First-principles data

| formula | space group | observed | functional | bulk modulus [GPa] |
|---|---|---|---|---|
| WZnAl<sub>2</sub> intermetallic | I-4m2 | - | BEEF-vdW | 147 |
| LaY<sub>4</sub> intermetallic | R-3m | - | HSE06 | 34 |
| Nb<sub>5</sub>MoMn<sub>4</sub> intermetallic | P4/mmm | - | PET-OMat-S (machine-learned potential) | 207 |
| rock-salt ZrN | Fm-3m | bulk modulus 249 GPa (cubic rocksalt) | HSE06 | 275 |
| Au5Bi | P2/m | - | PBEsol | 135 |
| FeNi<sub>6</sub> intermetallic | R-3m | - | EAM (force field) | 169 |
| Ba<sub>2</sub>Au<sub>4</sub>InSi<sub>3</sub> (barium gold indium silicide) | P-4m2 | - | PET-OMat-S (machine-learned potential) | 72 |
| TaNiGa intermetallic | Cmcm | - | SevenNet-l3i5 (machine-learned potential) | 178 |
| Mn<sub>2</sub>Co<sub>3</sub> intermetallic | R-3m | - | PET-OMat-S (machine-learned potential) | 130 |
| HfZr<sub>2</sub>N<sub>2</sub> (hafnium zirconium nitride) | Immm | - | HSE06 | 206 |
| Li2CdSiTe4 | I-42m | - | PET-MAD-S 1.6 (machine-learned potential) | 29 |
| Pb2CaNBi | P4/mmm | - | PET-OMat-S (machine-learned potential) | 52 |
| half-Heusler TiNiSn | - | bulk modulus 124.9 GPa | BLYP | 122 |
| ScAgIn<sub>2</sub> intermetallic | Fm-3m | - | PBEsol | 75 |
| MgAg2SnSe4 | I-42m | - | PET-OMat-S (machine-learned potential) | 44 |
| Ir5GaAl4 | P4/mmm | - | r2SCAN | 250 |
| MgZrAg intermetallic | P4/nmm | - | r2SCAN | 74 |
| Co<sub>4</sub>PtPd<sub>3</sub> intermetallic | R3m | - | MACE-MPA-0 (machine-learned potential) | 188 |
| MnCo<sub>3</sub>Pt<sub>2</sub>Ni<sub>2</sub> intermetallic | P-4m2 | - | r2SCAN | 207 |
| NaTaO<sub>2</sub> (sodium tantalum oxide) | P6<sub>3</sub>/mmc | - | vdW-DF-C09 | 166 |
| BaYAgTe<sub>3</sub> (barium yttrium silver telluride) | Cmcm | - | PBEsol | 40 |
| Ir<sub>2</sub>CdGa intermetallic | Fm-3m | - | LDA | 236 |
| YPd intermetallic | Pnma | - | PBEsol | 93 |
| C<sub>7</sub>H<sub>7</sub>NO<sub>3</sub>Te | P-1 | - | rVV10 | 16 |